Relaxed structures from a DFT study of interstitial Ni in GeO2 (P3121)

They can include metastable forms and reference structures, such as a clean host or a free molecule. Learned potentials proposed many of the starting structures, and made any amorphous part.

A periodic cell (Ge24NiO48, charge -2), relaxed in HSE06 with forces of up to 0.30 eV/Å left:
73
Lattice="-4.9875 -8.6387 0 -9.9751 0 0 0 0 -11.3487" pbc="T T T"
Ge -8.501 -6.423 -11.294
Ge -6.137 -1.96 -11.345
Ge -10.99 -1.986 -11.108
O -4.179 -4.739 -10.85
O -1.846 -0.415 -10.944
O -9.091 -4.893 -10.841
O -6.66 -0.391 -10.811
O -13.682 -7.322 -10.011
O -6.257 -3.065 -10.002
O -8.728 -7.463 -9.921
Ge -10.521 -4.049 -9.569
Ge -5.232 -4.373 -9.495
Ge -2.695 -0.146 -9.453
Ge -12.635 -8.592 -9.44
O -11.269 -2.318 -9.334
O -6.23 -5.703 -8.992
O -8.646 -1.277 -8.965
O -11.411 -5.457 -8.873
O -3.854 -1.313 -8.86
O -9.309 -3.914 -8.23
O -6.718 -8.292 -8.067
O -11.671 -8.131 -8.075
O -4.297 -3.959 -8.087
Ge -8.686 -2.42 -7.652
Ge -6.11 -6.741 -7.592
Ge -11.109 -6.551 -7.572
Ge -3.675 -2.428 -7.542
O -4.457 -6.933 -7.062
O -7.06 -2.688 -7.056
O -9.47 -6.811 -7.039
O -2.132 -2.808 -6.859
O -9.537 -1.744 -6.275
O -6.934 -6.056 -6.207
O -4.564 -1.763 -6.193
O -11.947 -6.034 -6.116
Ge -3.634 -6.265 -5.673
Ge -8.58 -6.235 -5.665
Ge -6.207 -2.001 -5.705
Ge -1.168 -1.999 -5.673
O -6.809 -0.441 -5.222
O -1.783 -0.443 -5.207
O -9.106 -4.677 -5.061
O -4.275 -4.734 -5.149
O -13.765 -7.338 -4.298
O -8.738 -7.338 -4.312
O -11.226 -3.015 -4.25
O -6.312 -3.032 -4.295
Ge -5.266 -4.32 -3.772
Ge -7.755 -0.025 -3.821
Ge -2.728 -0.016 -3.802
Ge -10.191 -4.312 -3.744
O -11.139 -5.695 -3.265
O -8.755 -1.358 -3.322
O -3.743 -1.316 -3.254
O -6.27 -5.64 -3.242
O -11.689 -8.317 -2.461
O -6.619 -8.286 -2.503
O -4.269 -3.902 -2.406
O -9.416 -3.805 -2.236
Ge -10.972 -6.825 -1.932
Ge -6.035 -6.762 -1.914
Ge -3.6 -2.378 -1.866
Ge -8.698 -2.234 -1.808
O -4.357 -6.902 -1.456
O -9.348 -7.082 -1.372
O -7.059 -2.591 -1.335
O -2.009 -2.654 -1.25
O -11.861 -6.068 -0.594
O -9.489 -1.331 -0.562
O -6.847 -6.205 -0.49
Ni -10.709 -4.175 -0.481
O -4.514 -1.721 -0.536
Ge -13.527 -6.274 -0.042

A periodic cell (Ge24NiO48, charge +4, net moment 2 μB), relaxed in DD-RSH-CAM with forces of up to 0.19 eV/Å left:
73
Lattice="-4.9875 -8.6387 0 -9.9751 0 0 0 0 -11.3487" pbc="T T T"
Ge -8.662 -6.295 -11.271
Ge -6.12 -2.103 -11.258
Ge -11.107 -1.986 -11.268
O -9.296 -4.798 -10.779
O -4.298 -4.564 -10.767
O -6.672 -0.514 -10.77
O -1.783 -0.479 -10.783
O -13.153 -7.286 -10.249
O -8.752 -7.404 -9.984
O -11.24 -3.075 -9.953
O -6.312 -3.057 -9.867
Ge -10.21 -4.32 -9.389
Ge -2.747 -0.043 -9.423
Ge -5.278 -4.331 -9.337
Ge -7.578 -0.09 -9.311
O -11.147 -5.688 -8.904
O -6.219 -5.669 -8.856
O -8.685 -1.277 -8.863
O -3.785 -1.301 -8.895
O -6.753 -8.231 -8.082
O -11.63 -8.216 -8.005
O -9.241 -3.861 -8.047
O -4.266 -3.893 -8.041
Ge -3.651 -2.365 -7.554
Ge -11.094 -6.662 -7.488
Ge -6.132 -6.748 -7.509
Ge -8.633 -2.356 -7.491
O -2.026 -2.588 -7.052
O -4.506 -6.909 -6.985
O -9.513 -6.917 -6.855
O -7.037 -2.592 -6.912
O -11.997 -6.046 -6.176
O -4.488 -1.768 -6.171
O -9.535 -1.661 -6.199
O -6.972 -6.215 -6.071
Ge -1.187 -1.907 -5.739
Ge -13.601 -6.304 -5.641
Ge -8.607 -6.172 -5.643
Ge -6.09 -1.971 -5.625
O -1.91 -0.417 -5.19
O -9.043 -4.639 -5.08
O -4.176 -4.803 -4.988
O -6.648 -0.45 -5.041
O -13.683 -7.368 -4.284
O -11.205 -2.919 -4.331
O -6.134 -2.985 -4.207
O -8.892 -7.343 -4.046
Ge -5.296 -4.389 -3.792
Ge -10.129 -4.135 -3.834
Ge -2.758 -0.126 -3.769
Ge -7.708 -0.019 -3.775
O -10.975 -5.594 -3.419
O -6.347 -5.614 -3.253
O -3.819 -1.339 -3.18
O -8.666 -1.21 -3.055
Ge -10.216 -6.988 -2.839
O -11.556 -8.062 -2.518
O -6.815 -8.261 -2.426
O -9.234 -3.824 -2.413
O -4.263 -3.988 -2.215
Ge -6.258 -6.728 -1.942
Ge -8.61 -2.367 -1.782
Ge -3.616 -2.309 -1.786
O -4.605 -6.7 -1.422
O -6.995 -2.647 -1.268
O -2.03 -2.618 -1.281
O -9.765 -7.002 -1.156
O -12.169 -5.562 -0.927
Ge -3.947 -5.223 -0.908
O -7.14 -6.062 -0.643
Ni -11.706 -7.494 -0.505
O -4.542 -1.76 -0.479
O -9.494 -1.744 -0.452

A periodic cell (Ge24NiO48, charge +3, net moment 1 μB), relaxed in DD-RSH-CAM with forces of up to 0.15 eV/Å left:
73
Lattice="-4.9875 -8.6387 0 -9.9751 0 0 0 0 -11.3487" pbc="T T T"
Ge -8.652 -6.214 -11.29
Ge -1.206 -1.973 -11.272
Ge -6.36 -1.931 -11.261
O -4.133 -4.605 -11.002
O -9.375 -4.736 -10.869
O -2.11 -0.499 -10.927
O -6.771 -0.368 -10.759
O -6.272 -3.064 -9.973
O -13.61 -7.2 -9.94
O -8.663 -7.225 -9.907
O -11.211 -2.965 -9.902
Ge -12.664 -8.531 -9.35
Ge -7.728 -8.548 -9.366
Ge -10.188 -4.272 -9.405
Ge -5.162 -4.224 -9.426
O -5.951 -5.665 -9.04
O -11.196 -5.538 -8.871
O -8.637 -1.222 -8.874
O -3.717 -1.178 -8.788
O -6.516 -8.178 -8.231
O -9.095 -3.834 -8.17
O -4.058 -3.804 -8.226
O -11.627 -8.126 -8.067
Ge -5.917 -6.68 -7.627
Ge -8.5 -2.341 -7.559
Ge -11.021 -6.613 -7.536
Ge -3.525 -2.322 -7.512
O -9.372 -6.813 -7.114
O -4.334 -6.914 -7.036
O -6.885 -2.6 -7.034
O -1.902 -2.556 -7.038
O -6.853 -6.031 -6.341
O -9.374 -1.791 -6.189
O -11.852 -6.05 -6.146
O -4.402 -1.849 -6.12
Ge -8.473 -6.188 -5.801
Ge -10.977 -2.054 -5.667
Ge -13.467 -6.328 -5.647
Ge -6.04 -2.048 -5.638
O -9.065 -4.719 -5.155
O -4.151 -4.837 -5.105
O -6.621 -0.541 -5.074
O -1.569 -0.517 -5.096
O -8.592 -7.294 -4.47
O -13.592 -7.4 -4.311
O -11.156 -3.137 -4.347
O -6.141 -3.116 -4.282
Ge -7.611 -8.553 -3.943
Ge -5.196 -4.452 -3.817
Ge -10.116 -4.403 -3.833
Ge -7.656 -0.087 -3.79
O -10.972 -5.794 -3.296
O -6.205 -5.764 -3.324
O -8.722 -1.321 -3.261
O -3.803 -1.059 -3.18
O -11.687 -8.308 -2.397
O -4.271 -4.187 -2.362
O -9.291 -3.912 -2.402
O -6.942 -8.178 -2.348
Ge -11.046 -6.8 -1.924
Ge -6.18 -6.664 -1.876
Ge -8.736 -2.373 -1.917
O -9.497 -7.203 -1.155
O -4.623 -6.985 -1.235
O -7.185 -2.611 -1.225
Ni -3.411 -0.488 -1.229
O -2.334 -2.57 -1.139
Ge -3.845 -3.375 -0.971
O -12.016 -6.009 -0.716
O -9.699 -1.658 -0.663
O -7.086 -5.975 -0.596
O -4.696 -1.919 -0.509
Ge -13.551 -6.352 -0.055

A periodic cell (Ge24NiO48, charge +2, net moment 2 μB), relaxed in DD-RSH-CAM:
73
Lattice="-4.9875 -8.6387 0 -9.9751 0 0 0 0 -11.3487" pbc="T T T"
Ge -3.703 -6.372 -11.327
Ge -11.101 -2.02 -11.339
Ge -6.069 -1.945 -11.336
O -9.115 -4.803 -10.784
O -4.219 -4.849 -10.776
O -1.704 -0.52 -10.742
Ni -10.659 -7.298 -10.584
O -6.612 -0.411 -10.619
O -8.665 -7.404 -10.102
O -13.768 -7.477 -10.013
O -11.198 -3.172 -10.047
O -6.207 -3.056 -10.046
Ge -10.137 -4.367 -9.462
Ge -5.22 -4.333 -9.461
Ge -7.842 -0.107 -9.36
Ge -2.685 -0.058 -9.424
O -10.976 -5.876 -9.067
O -6.253 -5.605 -8.949
O -8.753 -1.454 -8.914
O -3.772 -1.262 -8.897
O -11.804 -8.197 -8.094
O -6.753 -8.155 -8.099
O -4.248 -3.865 -8.132
O -9.297 -3.965 -8.036
Ge -6.171 -6.633 -7.56
Ge -3.677 -2.354 -7.553
Ge -11.138 -6.725 -7.507
Ge -8.666 -2.456 -7.495
O -4.56 -6.836 -7.02
O -7.044 -2.629 -7
O -2.059 -2.561 -7.029
O -9.557 -6.969 -6.932
O -12.057 -5.925 -6.328
O -7.075 -6.011 -6.246
O -9.547 -1.748 -6.217
O -4.567 -1.724 -6.234
Ge -3.669 -6.185 -5.703
Ge -6.167 -1.954 -5.678
Ge -1.192 -1.937 -5.681
Ge -8.651 -6.269 -5.636
O -4.223 -4.663 -5.153
O -6.8 -0.431 -5.198
O -1.798 -0.419 -5.166
O -9.284 -4.757 -5.133
O -8.707 -7.292 -4.253
O -13.655 -7.246 -4.348
O -11.221 -2.971 -4.306
O -6.242 -2.979 -4.301
Ge -12.708 -8.581 -3.838
Ge -7.72 -8.624 -3.797
Ge -10.174 -4.21 -3.775
Ge -5.199 -4.242 -3.802
O -6.142 -5.603 -3.338
O -3.726 -1.253 -3.223
O -8.742 -1.162 -3.208
O -11.181 -5.457 -3.131
O -6.725 -8.177 -2.458
O -11.654 -8.14 -2.535
O -9.15 -3.784 -2.461
O -4.278 -3.819 -2.41
Ge -6.012 -6.69 -2.036
Ge -11.107 -6.649 -1.949
Ge -8.607 -2.258 -1.895
Ge -3.619 -2.324 -1.889
O -4.432 -6.93 -1.417
O -2.019 -2.598 -1.333
O -6.993 -2.409 -1.337
O -9.627 -6.962 -1.062
O -6.858 -6.013 -0.669
O -9.491 -1.749 -0.509
O -4.474 -1.671 -0.528
O -11.979 -6.333 -0.427
Ge -8.391 -6.223 -0.042

A periodic cell (Ge24NiO48, charge +1, net moment 1 μB), relaxed in DD-RSH-CAM:
73
Lattice="-4.9875 -8.6387 0 -9.9751 0 0 0 0 -11.3487" pbc="T T T"
Ge -6.097 -1.985 -11.339
O -4.199 -4.834 -10.777
O -9.082 -4.745 -10.755
O -1.731 -0.495 -10.791
O -6.688 -0.476 -10.698
Ni -10.785 -7.234 -10.404
O -13.792 -7.465 -10.052
O -8.713 -7.404 -10.11
O -11.169 -3.1 -10.031
O -6.186 -3.067 -10.016
Ge -5.191 -4.345 -9.453
Ge -2.713 -0.032 -9.469
Ge -10.116 -4.311 -9.448
Ge -7.802 -0.057 -9.412
O -11.031 -5.727 -8.999
O -6.229 -5.596 -8.912
O -8.73 -1.382 -8.901
O -3.744 -1.279 -8.915
O -11.832 -8.155 -8.083
O -6.771 -8.158 -8.128
O -4.212 -3.871 -8.125
O -9.258 -3.896 -8.031
Ge -6.167 -6.658 -7.559
Ge -3.63 -2.356 -7.57
Ge -11.152 -6.675 -7.526
Ge -8.624 -2.39 -7.503
O -9.565 -6.939 -6.961
O -4.558 -6.882 -7.013
O -7.007 -2.592 -6.995
O -2.012 -2.557 -7.041
O -12.061 -5.938 -6.29
O -7.065 -6.052 -6.229
O -9.509 -1.715 -6.202
O -4.51 -1.746 -6.229
Ge -3.671 -6.239 -5.689
Ge -6.113 -1.956 -5.666
Ge -1.155 -1.935 -5.686
Ge -8.656 -6.291 -5.644
O -6.72 -0.434 -5.161
O -1.778 -0.429 -5.157
O -9.278 -4.789 -5.106
O -4.278 -4.742 -5.13
O -13.657 -7.317 -4.353
O -8.732 -7.354 -4.298
O -11.21 -2.985 -4.329
O -6.22 -2.994 -4.302
Ge -12.666 -8.607 -3.815
Ge -10.216 -4.259 -3.77
Ge -5.227 -4.286 -3.773
Ge -2.73 -0.003 -3.793
O -6.228 -5.581 -3.256
O -11.27 -5.481 -3.17
O -3.713 -1.286 -3.231
O -8.681 -1.227 -3.23
O -6.72 -8.185 -2.464
O -11.652 -8.143 -2.497
O -4.26 -3.854 -2.418
O -9.217 -3.812 -2.446
Ge -6.086 -6.684 -1.956
Ge -11.086 -6.637 -1.933
Ge -3.626 -2.352 -1.889
Ge -8.607 -2.308 -1.9
O -4.465 -6.889 -1.427
O -9.465 -6.789 -1.375
O -2.022 -2.607 -1.333
O -7.006 -2.535 -1.33
O -6.906 -6.089 -0.558
O -11.968 -6.267 -0.46
O -9.495 -1.722 -0.547
O -4.502 -1.714 -0.544
Ge -3.677 -6.352 -0.01
Ge -8.518 -6.229 -0.047
Ge -11.097 -1.995 -0.006

A periodic cell (Ge24NiO48, charge -1, net moment 1 μB), relaxed in DD-RSH-CAM with forces of up to 0.11 eV/Å left:
73
Lattice="-4.9875 -8.6387 0 -9.9751 0 0 0 0 -11.3487" pbc="T T T"
Ge -11.11 -1.983 -11.339
Ge -6.151 -1.918 -11.285
Ni -10.739 -7.133 -10.804
O -4.408 -4.807 -10.812
O -8.915 -4.653 -10.778
O -1.724 -0.497 -10.755
O -6.772 -0.413 -10.674
O -8.738 -7.402 -10.122
O -13.872 -7.382 -10.009
O -11.128 -3.107 -10.04
O -6.236 -2.961 -9.928
Ge -7.717 -8.604 -9.474
Ge -10.039 -4.335 -9.542
Ge -12.863 -8.611 -9.396
Ge -5.285 -4.306 -9.438
O -11.019 -5.707 -9.079
O -3.697 -1.267 -8.886
O -6.297 -5.519 -8.791
O -8.777 -1.305 -8.833
O -11.838 -8.097 -8.11
O -6.743 -8.144 -8.125
O -9.263 -3.892 -8.067
O -4.227 -3.863 -8.149
Ge -11.13 -6.616 -7.605
Ge -3.617 -2.368 -7.574
Ge -6.153 -6.657 -7.521
Ge -8.636 -2.401 -7.506
O -9.54 -6.864 -7.041
O -4.539 -6.874 -6.973
O -7.014 -2.596 -6.995
O -2.021 -2.629 -7.008
O -12.035 -5.902 -6.337
O -7.042 -6.105 -6.162
O -9.514 -1.82 -6.156
O -4.515 -1.777 -6.233
Ge -8.661 -6.339 -5.653
Ge -3.613 -6.233 -5.667
Ge -6.116 -1.976 -5.657
Ge -11.13 -2.062 -5.63
O -6.709 -0.453 -5.164
O -4.266 -4.761 -5.082
O -1.765 -0.559 -5.102
O -9.225 -4.855 -5.025
O -8.817 -7.578 -4.499
O -13.542 -7.298 -4.335
O -11.228 -3.153 -4.318
O -6.218 -3.034 -4.309
Ge -2.76 -0.059 -3.785
Ge -12.525 -8.549 -3.744
Ge -10.203 -4.387 -3.677
Ge -5.255 -4.338 -3.734
O -6.275 -5.607 -3.225
O -3.747 -1.337 -3.204
O -8.608 -1.148 -3.204
O -11.193 -5.612 -3.044
O -11.444 -8.198 -2.476
O -6.708 -8.246 -2.508
O -4.324 -3.863 -2.368
O -9.236 -3.725 -2.423
O -8.881 -6.552 -2.014
Ge -6.266 -6.705 -1.884
Ge -8.611 -2.238 -1.89
Ge -10.716 -6.748 -1.757
Ge -3.678 -2.368 -1.838
O -4.629 -6.957 -1.399
O -2.071 -2.595 -1.293
O -7.029 -2.501 -1.28
O -9.525 -1.657 -0.554
O -12.162 -6.129 -0.509
O -4.547 -1.701 -0.501
O -6.957 -6.167 -0.411
Ge -8.707 -6.233 -0.246
Ge -3.797 -6.312 -0.054

A periodic cell (Ge24NiO48, charge -2), relaxed in DD-RSH-CAM with forces of up to 0.19 eV/Å left:
73
Lattice="-4.9875 -8.6387 0 -9.9751 0 0 0 0 -11.3487" pbc="T T T"
O -8.893 -4.736 -11.294
Ge -1.192 -1.684 -11.079
O -2.01 -0.201 -10.855
O -4.178 -4.83 -10.848
O -6.656 -0.474 -10.787
O -6.246 -3.119 -10.076
O -13.621 -7.364 -10.023
O -8.796 -7.16 -9.946
Ge -5.206 -4.367 -9.533
Ge -10.615 -4.034 -9.543
O -11.29 -2.344 -9.482
Ge -12.565 -8.586 -9.43
Ge -7.867 -8.496 -9.391
O -6.171 -5.654 -8.938
O -3.884 -1.141 -8.853
O -8.58 -1.174 -8.804
O -11.505 -5.269 -8.647
O -9.289 -3.841 -8.382
O -11.537 -8.016 -8.184
O -4.276 -3.818 -8.201
O -6.819 -8.145 -8.067
Ge -8.651 -2.442 -7.653
Ge -6.103 -6.671 -7.553
Ge -3.719 -2.313 -7.597
Ge -11.103 -6.485 -7.523
O -4.477 -6.914 -7.039
O -9.471 -6.659 -7
O -7.083 -2.775 -7.01
O -2.158 -2.646 -6.988
O -9.554 -1.9 -6.282
O -6.936 -6.048 -6.178
O -4.629 -1.76 -6.242
O -11.963 -6.157 -6.063
Ge -3.641 -6.308 -5.653
Ge -11.158 -2.065 -5.714
Ge -6.221 -2.078 -5.689
Ge -8.545 -6.262 -5.602
O -4.267 -4.792 -5.154
O -6.905 -0.57 -5.219
O -1.716 -0.535 -5.16
O -9.033 -4.76 -4.897
O -8.678 -7.458 -4.362
O -11.287 -3.185 -4.403
O -13.758 -7.382 -4.309
O -6.221 -3.077 -4.285
Ge -5.199 -4.363 -3.761
Ge -7.783 -0.067 -3.83
Ge -2.676 -0.101 -3.794
Ge -10.235 -4.357 -3.739
O -8.83 -1.31 -3.255
O -11.114 -5.737 -3.218
O -6.189 -5.684 -3.247
O -3.584 -1.426 -3.184
O -11.698 -8.344 -2.518
O -6.593 -8.318 -2.507
O -4.165 -3.994 -2.419
O -9.605 -3.691 -2.237
Ge -5.991 -6.81 -1.953
Ge -11.011 -6.888 -1.929
Ge -3.513 -2.504 -1.812
Ge -8.754 -2.201 -1.783
O -9.4 -7.127 -1.378
O -4.365 -7.001 -1.418
O -7.128 -2.538 -1.345
O -1.962 -2.789 -0.922
O -11.895 -6.175 -0.607
O -4.514 -1.835 -0.567
O -6.819 -6.288 -0.55
Ni -10.471 -4.123 -0.468
O -9.581 -1.454 -0.444
Ge -8.483 -6.348 -0.105
Ge -13.53 -6.34 -0.05
Ge -6.136 -2.003 -0.036

A periodic cell (Ge24NiO48, charge -2, net moment 2 μB), relaxed in DD-RSH-CAM with forces of up to 0.17 eV/Å left:
73
Lattice="-4.9875 -8.6387 0 -9.9751 0 0 0 0 -11.3487" pbc="T T T"
O -8.602 -4.617 -11.328
Ge -1.175 -1.932 -11.115
O -4.125 -4.827 -10.864
O -1.97 -0.402 -10.921
O -6.701 -0.478 -10.752
O -6.187 -3.113 -10.079
O -13.642 -7.366 -10.038
O -8.667 -7.183 -10.013
Ge -7.782 -8.561 -9.494
Ge -5.156 -4.369 -9.549
Ge -10.662 -4.162 -9.46
O -11.404 -2.479 -9.48
Ge -12.647 -8.622 -9.413
O -6.119 -5.649 -8.954
O -8.67 -1.242 -8.867
O -3.886 -1.086 -8.84
O -11.622 -5.307 -8.473
O -6.725 -8.183 -8.17
O -9.389 -3.878 -8.219
O -4.261 -3.795 -8.209
O -11.664 -8.094 -8.113
Ge -6.103 -6.696 -7.594
Ge -8.726 -2.438 -7.63
Ge -3.719 -2.283 -7.618
Ge -11.191 -6.576 -7.441
O -4.505 -6.93 -6.99
O -9.541 -6.778 -6.984
O -7.131 -2.706 -7.023
O -2.185 -2.631 -6.959
O -6.992 -6.063 -6.255
O -9.586 -1.803 -6.268
O -4.654 -1.765 -6.26
O -11.992 -6.272 -5.942
Ge -8.593 -6.249 -5.655
Ge -6.248 -2.044 -5.708
Ge -1.211 -2.015 -5.71
Ge -3.684 -6.359 -5.585
O -6.897 -0.549 -5.17
O -1.798 -0.487 -5.209
O -4.272 -4.822 -5.105
O -9.113 -4.735 -5.002
O -11.29 -3.111 -4.38
O -8.663 -7.359 -4.33
O -6.264 -3.086 -4.333
O -13.814 -7.434 -4.246
Ge -10.241 -4.322 -3.767
Ge -5.226 -4.325 -3.759
Ge -7.757 -0.058 -3.762
Ge -2.672 -0.017 -3.806
O -11.128 -5.685 -3.213
O -6.183 -5.632 -3.182
O -8.772 -1.312 -3.185
O -3.638 -1.29 -3.184
O -6.499 -8.296 -2.594
O -11.614 -8.291 -2.515
O -4.225 -3.853 -2.443
O -9.552 -3.716 -2.294
Ge -5.9 -6.824 -1.963
Ge -10.92 -6.833 -1.932
Ge -3.591 -2.369 -1.835
Ge -8.747 -2.27 -1.75
O -4.252 -6.951 -1.481
O -9.3 -7.022 -1.4
O -7.095 -2.508 -1.357
O -2.059 -2.712 -1.106
O -11.828 -6.191 -0.583
O -4.565 -1.73 -0.572
O -6.675 -6.434 -0.504
O -9.594 -1.488 -0.466
Ni -10.476 -4.278 -0.432
Ge -13.473 -6.34 -0.056
Ge -8.35 -6.249 -0.105
Ge -6.161 -1.986 -0.016

A periodic cell (Ge24NiO48, charge +4, net moment 4 μB), relaxed in HSE06:
73
Lattice="-4.9875 -8.6387 0 -9.9751 0 0 0 0 -11.3487" pbc="T T T"
Ge -6.095 -2.082 -11.267
Ge -11.089 -1.959 -11.268
Ge -8.653 -6.277 -11.246
O -9.279 -4.738 -10.797
O -4.269 -4.507 -10.78
O -6.689 -0.473 -10.799
O -1.777 -0.422 -10.812
O -13.216 -7.25 -10.218
O -8.793 -7.375 -9.924
O -11.283 -3.042 -9.925
O -6.334 -3.024 -9.844
Ge -10.235 -4.314 -9.392
Ge -2.763 -0.047 -9.419
Ge -5.288 -4.332 -9.34
Ge -7.623 -0.085 -9.314
O -11.194 -5.712 -8.95
O -6.256 -5.699 -8.913
O -8.74 -1.303 -8.888
O -3.815 -1.335 -8.924
O -11.648 -8.264 -7.977
O -6.75 -8.282 -8.047
O -4.263 -3.952 -8.007
O -9.251 -3.914 -8.011
Ge -3.641 -2.39 -7.551
Ge -6.123 -6.759 -7.525
Ge -11.088 -6.679 -7.503
Ge -8.626 -2.379 -7.487
O -1.984 -2.618 -7.075
O -4.462 -6.933 -7.04
O -9.468 -6.941 -6.904
O -6.995 -2.63 -6.947
O -11.954 -6.021 -6.155
O -9.488 -1.646 -6.158
O -6.933 -6.148 -6.071
O -4.45 -1.75 -6.141
Ge -13.594 -6.29 -5.659
Ge -8.6 -6.138 -5.669
Ge -1.175 -1.891 -5.739
Ge -6.085 -1.961 -5.626
O -1.891 -0.361 -5.224
O -9.071 -4.593 -5.102
O -6.656 -0.408 -5.069
O -4.188 -4.754 -5.044
O -13.734 -7.344 -4.268
O -11.255 -2.884 -4.291
O -6.186 -2.976 -4.184
O -8.895 -7.322 -4.056
Ge -5.31 -4.395 -3.801
Ge -10.164 -4.123 -3.811
Ge -2.759 -0.129 -3.778
Ge -7.748 -0.026 -3.783
O -11.052 -5.591 -3.4
O -6.371 -5.642 -3.262
O -3.849 -1.358 -3.217
O -8.729 -1.249 -3.097
Ge -10.238 -6.992 -2.834
O -11.58 -8.097 -2.484
O -6.811 -8.312 -2.392
O -9.235 -3.879 -2.372
O -4.235 -4.012 -2.225
Ge -6.244 -6.755 -1.923
Ge -8.594 -2.385 -1.777
Ge -3.59 -2.313 -1.793
O -4.566 -6.765 -1.408
O -6.94 -2.658 -1.312
O -1.972 -2.627 -1.321
O -9.76 -7.032 -1.133
O -12.112 -5.625 -0.878
Ge -3.903 -5.261 -0.898
O -7.094 -6.048 -0.595
Ni -11.724 -7.445 -0.501
O -4.489 -1.712 -0.457
O -9.441 -1.717 -0.415

A periodic cell (Ge24NiO48, charge +3, net moment 3 μB), relaxed in HSE06 with forces of up to 0.12 eV/Å left:
73
Lattice="-4.9875 -8.6387 0 -9.9751 0 0 0 0 -11.3487" pbc="T T T"
Ge -8.621 -6.199 -11.297
Ge -1.177 -1.955 -11.27
Ge -6.35 -1.914 -11.278
O -4.126 -4.603 -10.984
O -2.111 -0.466 -10.954
O -9.36 -4.694 -10.903
O -6.777 -0.326 -10.794
O -13.667 -7.203 -9.903
O -8.697 -7.191 -9.875
O -11.243 -2.954 -9.88
O -6.308 -3.037 -9.948
Ge -7.759 -8.549 -9.363
Ge -10.197 -4.285 -9.41
Ge -5.189 -4.222 -9.408
Ge -12.686 -8.55 -9.346
O -6.022 -5.672 -9.05
O -11.229 -5.576 -8.911
O -8.678 -1.269 -8.911
O -3.772 -1.206 -8.817
O -6.532 -8.228 -8.195
O -4.075 -3.857 -8.164
O -9.089 -3.902 -8.137
O -11.631 -8.189 -8.036
Ge -5.93 -6.696 -7.618
Ge -8.49 -2.372 -7.56
Ge -11.02 -6.64 -7.541
Ge -3.523 -2.333 -7.501
O -4.315 -6.951 -7.057
O -9.347 -6.859 -7.131
O -6.839 -2.622 -7.062
O -1.866 -2.577 -7.071
O -6.831 -6.004 -6.297
O -9.331 -1.776 -6.16
O -11.827 -6.023 -6.132
O -4.356 -1.804 -6.07
Ge -8.484 -6.174 -5.794
Ge -13.47 -6.309 -5.651
Ge -10.967 -2.042 -5.667
Ge -6.033 -2.013 -5.639
O -4.16 -4.777 -5.158
O -9.089 -4.672 -5.178
O -6.63 -0.473 -5.113
O -1.569 -0.465 -5.146
O -8.648 -7.273 -4.427
O -13.638 -7.362 -4.273
O -11.21 -3.103 -4.31
O -6.179 -3.067 -4.246
Ge -7.632 -8.554 -3.955
Ge -10.155 -4.401 -3.827
Ge -5.212 -4.433 -3.835
Ge -7.683 -0.079 -3.792
O -6.236 -5.769 -3.358
O -11.036 -5.814 -3.326
O -8.766 -1.348 -3.303
O -3.821 -1.042 -3.096
O -11.692 -8.356 -2.369
O -6.9 -8.209 -2.35
O -4.243 -4.23 -2.373
O -9.306 -3.955 -2.366
Ge -11.043 -6.819 -1.924
Ge -6.144 -6.666 -1.885
Ge -8.721 -2.391 -1.922
O -4.563 -7.033 -1.274
O -7.129 -2.642 -1.274
Ni -3.387 -0.485 -1.294
O -9.452 -7.216 -1.186
O -2.273 -2.581 -1.192
Ge -3.817 -3.369 -0.986
O -11.967 -5.997 -0.67
O -7.021 -5.946 -0.571
O -9.63 -1.624 -0.622
O -4.652 -1.889 -0.498
Ge -13.535 -6.36 -0.043

A periodic cell (Ge24NiO48, net moment 2 μB), relaxed in HSE06 with forces of up to 0.18 eV/Å left:
73
Lattice="-4.9875 -8.6387 0 -9.9751 0 0 0 0 -11.3487" pbc="T T T"
Ge -13.56 -6.255 -11.295
O -1.458 -0.225 -10.963
O -9.187 -4.731 -10.849
O -4.239 -4.721 -10.833
O -6.704 -0.399 -10.807
O -8.717 -7.363 -10.032
O -6.262 -2.993 -9.994
O -11.1 -2.917 -9.983
O -13.606 -7.267 -9.867
Ge -7.585 -8.636 -9.655
Ge -10.142 -4.246 -9.485
O -3.302 -1.562 -9.53
Ge -12.63 -8.629 -9.41
Ge -5.2 -4.26 -9.445
O -6.222 -5.591 -8.963
O -11.223 -5.515 -8.951
O -8.678 -1.239 -8.828
O -11.539 -8.158 -8.075
O -6.791 -8.192 -8.149
O -9.17 -3.902 -8.084
O -4.24 -3.764 -8.108
Ge -3.627 -2.107 -7.818
Ge -6.142 -6.674 -7.614
Ge -11.197 -6.505 -7.553
Ge -8.623 -2.361 -7.489
O -2.05 -2.611 -7.113
O -4.524 -6.917 -7.021
O -9.585 -6.926 -6.923
O -7.013 -2.619 -6.915
Ni -4.756 -0.284 -6.923
O -12.067 -5.957 -6.175
O -7.012 -6.014 -6.246
O -9.546 -1.736 -6.162
Ge -1.247 -1.967 -5.736
O -4.618 -1.752 -5.719
Ge -8.598 -6.209 -5.612
Ge -3.739 -6.2 -5.641
Ge -6.281 -2.038 -5.434
O -9.294 -4.695 -5.175
O -1.835 -0.408 -5.212
O -4.38 -4.679 -5.137
O -6.95 -0.445 -5.114
O -8.727 -7.307 -4.279
O -11.319 -2.989 -4.312
O -13.816 -7.235 -4.244
O -6.513 -3.145 -4.114
Ge -10.279 -4.267 -3.787
Ge -2.724 -0.001 -3.774
Ge -12.836 -8.568 -3.724
Ge -5.297 -4.323 -3.696
O -11.263 -5.602 -3.275
O -6.225 -5.698 -3.21
O -3.759 -1.255 -3.204
O -8.845 -1.247 -3.206
O -6.669 -8.273 -2.429
O -11.771 -8.181 -2.401
O -9.245 -3.893 -2.44
O -4.224 -3.89 -2.397
Ge -11.115 -6.657 -1.894
Ge -8.587 -2.377 -1.907
Ge -3.602 -2.353 -1.873
Ge -6.069 -6.757 -1.84
O -9.466 -6.898 -1.41
O -6.946 -2.598 -1.399
O -4.434 -6.969 -1.293
O -1.964 -2.574 -1.34
O -4.505 -1.657 -0.571
O -6.957 -6.057 -0.52
O -11.932 -6.006 -0.499
O -9.372 -1.759 -0.495
Ge -8.604 -6.27 -0.034
Ge -11.034 -1.876 -0.022
Ge -6.114 -1.94 -0.018
